Calculated properties

spinel CdCr2Se4 (Fd-3m) by vdW-DF3-opt2 => v_L 4.29 km s⁻¹, transverse speed of sound 2.07 km s⁻¹, Debye temperature 244 K [lab value: Debye temperature = 237 K (polycrystal, calorimetric, low-temperature heat capacity)]